{"compound": "MoPt3", "space_group": "P63/mmc, no. 194", "method": "HSE", "bulk modulus [GPa]": 297}
{"compound": "Au2Pt7", "space_group": "P-31m, no. 162", "method": "r²SCAN", "bulk modulus [GPa]": 242}
{"compound": "SrZrO3", "space_group": "R-3", "method": "rigid-ion Morse (force field)", "bulk modulus [GPa]": 115, "experiment": "SrZrO3 (Pnma): bulk modulus 157 GPa (powder, quoted from McKnight et al. and Knight and Bull)"}
{"compound": "Pb2Sc2O5", "space_group": "C2/m", "method": "MACE-MPA-0 (machine-learned potential)", "bulk modulus [GPa]": 69}